Computed values

Within PBE0, hexagonal NaMgP in P63mc is found to have a computed electronic band gap of 2.32 eV.

Within GGA-PBEsol, tetragonal CsBr2Cl in P4/mmm is found to have a computed electronic band gap of 1.69 eV.

Ag2HfMoF12 in Cmmm was studied in PBE0 (remark: doubtful: the step to a band edge, which was taken from another method's bands, may not hold here), where its computed electronic band gap equals 1.43 eV.

Within GGA-PBE, L11 PtCu (at 12 GPa) is found to have a computed electronic band gap of 0.00 eV.

trigonal Mo2S3Te in P3m1 was studied in r2SCAN+rVV10, where its computed electronic band gap equals 0.34 eV.

tetragonal Sn2PbSi5 in P-42m was studied in r²SCAN, where its computed electronic band gap equals 0.20 eV.

When PbHfO3 (perovskite, Pbam) is measured, the band gap is 3.4 eV (optical measurement). Within GLLB-SC, cubic PbHfO3 is found to have a computed electronic band gap of 4.68 eV.

orthorhombic Ga2Al2AsP3 in Fmm2 was studied in PBEsol+D3(BJ), where its computed electronic band gap equals 1.35 eV.